DFT results

We ran HSE on Ga₂Al₅InN₈ (gallium aluminum indium nitride) (Pm, #6) and found that its calculated band gap is 3.92 eV. When Nb₈Mn intermetallic (I4/mmm, #139) is calculated with SevenNet-0 (machine-learned potential) (remark: without LO-TO splitting), the highest optical phonon frequency at Γ is 202 1/cm. We ran PET-OMAD-S (machine-learned potential) on Al₂GeHf₄Si₃ (Cm, #8) and found that its mean atomic volume is 16.7 Å³/atom. When Zn2SnGeP4 (I-4) (+3.6% shear strain between [100] and [001]) is calculated with GGA-PBEsol (remark: doubtful), the mean high-frequency relative permittivity is 12.50 and the n∞ (orientational average) is 3.536. We ran WC on PtPdCu₂ intermetallic (Fm3̄m, #225) and found that its calculated band gap is 0.00 eV. When WPt (P4/nmm) is calculated with rSCAN, the mean density of states in a window of roughly ±0.2 eV centred on EF is 0.551 states/eV per atom and the average electron speed at the Fermi level is 5.356 10⁵ m/s. When V₅Mo₂ intermetallic (R3̄m, #166) is calculated with GGA-PBEsol, the stiffness matrix element C44 is 66.78 GPa, the Hill-averaged Poisson ratio is 0.396, the polycrystalline longitudinal sound velocity is 6.036 km s⁻¹, the transverse sound velocity vt of the polycrystalline aggregate is 2.502 km s⁻¹ and the ΘD (elastic) is 353.4 K. We ran GGA-PBEsol on Pd₂Tl₃ intermetallic (P3̄m1, #164) and found that its bulk modulus B is 83 GPa. We ran rMS-RPBEl on AlSb (P63/mmc) (-1% biaxial strain in the (0001) plane) (remark: doubtful) and found that its E(ε) − E(0) is 1.265 meV per atom. When MnCo2AuN (P4/mmm) is calculated with optPBE-vdW, the mean atomic volume is 11.8 Å³/atom. When As₅B₄In (Imm2, #44) is calculated with GGA-PBEsol, the mean density of states in a window of roughly ±0.4 eV centred on EF is 0.099 states/eV per atom and the frequency of the highest optical mode at Γ in the computed cell is 666.3 1/cm. When unstrained Sb2Se3 (Pnma) is measured, the band gap is 1.15 eV. We ran sX-LDA on orthorhombic antimony(III) selenide ((010) plane strained biaxially by -1%) and found that its calculated band gap is 1.12 eV. We ran GGA-PBEsol on YAuZn2Ga (I-4m2) and found that its frequency of the lowest Γ-point optical mode (negative values denote imaginary frequencies) is 57.42 1/cm. We ran EV93 on Ruddlesden-Popper Ba2ZrO4 (I4/mmm) (-1.5% biaxial strain in the (001) plane) and found that its mean high-frequency relative permittivity is 4.364, its n∞ (orientational average) is 2.089 and its ne − no is 0.020. When Cu3Au-type Au₃Li (constrained to the Au₃Cu lattice) is calculated with r²SCAN (remark: without LO-TO splitting), the highest optical phonon frequency at Γ is 288 1/cm. We ran HSE06+D3 on Br₂CdI₂Pb (C2/m, #12) (+3.38% [010]/[001] shear strain) and found that its frequency of the lowest Γ-point optical mode (negative values denote imaginary frequencies) is 33.08 1/cm. We ran MACE-MPA-0 (machine-learned potential) on Mg₅SSeTe₃ (R3m, #160) and found that its heat of formation is -1.03 eV atom⁻¹. In experiments on unstrained BaAl2O4 (P6322), the volume is 14.82 Å³/atom (diffraction). When BaAl₂O₄ (barium aluminum oxide) (Ama2, #40) ((001) plane strained biaxially by -1%) is calculated with MACE-MPA-0 (machine-learned potential), the mean atomic volume is 15.3 Å³/atom. When HfRu₂P₂ (hafnium ruthenium phosphide) (I4/mmm, #139) is calculated with GGA-PBEsol, the bulk modulus B is 237 GPa. When Ga5AlP4Sb2 (Pmm2) is calculated with r²SCAN, the heat of formation is -0.40 eV atom⁻¹. When BaAg₂Se₂ (barium silver selenide) (I4/mmm, #139) is calculated with r²SCAN, the bulk modulus B is 53 GPa. When SiAs2 (Pa-3) is measured, a = 6.023 Å (diffraction). When SiAs2 (Pbam) is measured, the density is 4.3 g/cm³. When cubic silicon diarsenide is calculated with r²SCAN, the unit cell dimension a is 6.057 angstrom, the crystal density is 5.318 g cm⁻³ and the mean nearest-neighbour distance is 2.447 angstrom. When Ge₇Si (P4̄m2, #115) (-2% [110] uniaxial strain) is calculated with GGA-PBEsol (remark: without LO-TO splitting), the highest optical phonon frequency at Γ is 388 1/cm. When Cd2PbSe2S2 (Fmm2) is calculated with PET-OMAD-S (machine-learned potential) (remark: without LO-TO splitting), the highest optical phonon frequency at Γ is 283 1/cm. We ran RS-DDH on Lu4S3O4 (Amm2) (on the lattice of Y4S3O4) and found that its calculated band gap is 3.12 eV. Measurements on MoSi2 (I4/mmm) find a volume of 13.42 Å³/atom (diffraction). We ran PET-OMAD-S (machine-learned potential) on beta-MoSi2 (P6222) and found that its mean atomic volume is 13.2 Å³/atom. We ran HSE on PtNi₅ intermetallic (P6̄m2, #187) ((0001) plane strained biaxially by -1.5%) (remark: doubtful) and found that its mean atomic volume is 12.3 Å³/atom. When Al₃GaS₄Se₄Sr₂ (Pm, #6) is calculated with PET-OMat-S (machine-learned potential), the bulk modulus B is 32 GPa. Experimentally, HfO2 (monoclinic, P21/c) at ambient pressure has a band gap of 6.0 eV (approximate). When baddeleyite-type hafnium dioxide (pressure: 4 GPa) is calculated with HSE, the calculated band gap is 5.73 eV. When HfGeO₄ (hafnium germanate) (C222₁, #20) is calculated with HSE, the calculated band gap is 6.21 eV. We ran HSE on Pt₃Rh intermetallic (Pm3̄m, #221) (remark: without LO-TO splitting) and found that its highest optical phonon frequency at Γ is 210 1/cm. We ran HSE on Ag₄CuGaAs (silver copper gallium arsenide) (P4/mmm, #123) (constrained to the Pd₄CuGaAs lattice) and found that its calculated band gap is 0.00 eV.